Computed values

Within PBEsol, Au2PdSn4 [R-3m] (remark: without LO-TO splitting) is found to have an ω<sub>max</sub>(Γ) of 180 1/cm.
Ru<sub>5</sub>MnSi<sub>4</sub> [P4/mmm, No. 123] was studied in r2SCAN+SOC (remark: not the ground state), where its net magnetic moment μ equals 0.4 μB/atom.
triclinic tetrathiafulvalene (C<sub>6</sub>H<sub>4</sub>S<sub>4</sub>) (at 4 GPa) was studied in rVV10 (remark: without LO-TO splitting), where its ω<sub>max</sub>(Γ) equals 3187 1/cm.
Within rVV10, 1T-NbS<sub>2</sub> (at 1 GPa) is found to have a V/N of 19 A^3/atom.
Within PBEsol, Ta2InSe2S2 [Cc] (Cc order with 57% unlike pairs) is found to have a V/N of 23 A^3/atom.
Ni<sub>3</sub>Mn<sub>2</sub> [I4/mmm, No. 139] was studied in BEEF-vdW (remark: not the ground state), where its net magnetic moment μ equals 1.8 μB/atom.
Within TM, LuLiS<sub>2</sub> [R-3m, No. 166] (-1.5% biaxial strain in the (0001) plane) is found to have a V/N of 18 A^3/atom.
Within r2SCAN, MoRbO<sub>3</sub>Cl [P2<sub>1</sub>/m, No. 11] (on the lattice of RbUO3Cl) is found to have an average nearest-neighbour interatomic distance of 2.164 angstrom and an average Mo-site bond length (2 nearest neighbors) of 1.720 angstrom.
Within PBEsol, Zr<sub>3</sub>TiC<sub>2</sub>Ga<sub>2</sub> [P3m1, No. 156] is found to have a K<sub>0</sub> of 138 GPa.
rhombohedral BiFeO3 [R3c] (-2% biaxial strain in the (11-20) plane) was studied in r2SCAN, where its max. atomic spin moment m<sub>s</sub> equals 3.865 μB, its strain energy equals 5.635 meV/atom and its mean in-plane stress σ<sub>∥</sub> (positive = tensile) equals -3.788 GPa. In the lab, unstrained BiFeO3 (R3c) shows an ordered moment of 3.75 μB (for Fe).
RhTi<sub>2</sub> [I4/mmm, No. 139] (+3% uniaxial strain along [001]) was studied in vdW-DF-cx, where its average DOS within approximately ±0.2 eV of the Fermi level equals 0.474 states/eV per atom and its average electron speed at the Fermi level equals 4.143 10⁵ m/s.
Within r2SCAN, ordered BiSe<sub>0.2</sub>S<sub>0.8</sub> [Immm, No. 71] is found to have an average DOS within approximately ±0.2 eV of the Fermi level of 0.550 states/eV per atom.
TaVSi [I4/mmm, No. 139] was studied in r2SCAN, where its formation energy from the elements equals -0.2 eV/atom.
Ga<sub>3</sub>NP<sub>2</sub> [P3m1, No. 156] was studied in PBEsol, where its formation energy from the elements equals -0.3 eV/atom.
Within HSE06, Ba4Co [Pm-3m] is found to have a formation energy from the elements of 0.4 eV/atom.
Within LDA, CrTe [I-4m2] (remark: not the ground state) is found to have a V/N of 24 A^3/atom. Experimentally, CrTe (P63/mmc) has a volume of 21.31 Å³/atom (diffraction).
GaY<sub>3</sub>O<sub>6</sub> [Cmc2<sub>1</sub>, No. 36] (+2.4% uniaxial strain along [100]) was studied in DD-r2SCANH, where its calculated lowest direct bandgap equals 6.396 eV. In the lab, unstrained GaY3O6 (Cmc21) shows a band gap of 5.49 eV (powder, UV-visible absorption).
BeCd3S2Te2 [R3m] was studied in MACE-MPA-0 (machine-learned potential), where its formation energy from the elements equals -0.5 eV/atom.
Within HSE06, CdPt<sub>5</sub> [Cmmm, No. 65] is found to have an average DOS within approximately ±0.2 eV of the Fermi level of 0.633 states/eV per atom.
SnCaO<sub>3</sub> [P4/mbm, No. 127] was studied in LDA, where its formation energy from the elements equals -2.6 eV/atom.
V<sub>3</sub>B<sub>2</sub> [P4/mbm, No. 127] (-1.6% biaxial strain in the (001) plane) was studied in r2SCAN, where its refractive index at 589 nm equals 3.600 and its refractive index at 193 nm equals 1.946.
C7H13Cl2N [P212121] (at 2 GPa) was studied in rVV10 (remark: without LO-TO splitting), where its ω<sub>max</sub>(Γ) equals 3073 1/cm.
C<sub>6</sub>H<sub>9</sub>N<sub>3</sub>S<sub>2</sub> [P2<sub>1</sub>, No. 4] (+1.2% biaxial strain in the (001) plane) was studied in LDA, where its average electron effective mass equals 2.52 m0.
Within HSE06, HfCa<sub>6</sub>S<sub>8</sub> [Fm-3m, No. 225] (-1.5% uniaxial strain along [111]) is found to have a calculated band-gap energy of 3.2 eV.